Simulation summary

When tetragonal La3Ga2 in I4/mmm, no. 139 (+3% biaxial strain in the (001) plane) is calculated with SCAN+rVV10, the cell volume per atom is 27.5 Å3/atom.

We ran HSE06 on TaAl3 in P4/mmm and found that its cell volume per atom is 16.6 Å3/atom. Experiment gives TaAl3 (I4/mmm) a volume of 15.75 Å³/atom (293 K, diffraction).

We ran r²SCAN on cubic Ta2MoCr in Fm-3m, no. 225 and found that its cell volume per atom is 15.7 Å3/atom.

We ran AM05 on ScZr3Ga2 in P-4m2 and found that its cell volume per atom is 20.0 Å3/atom.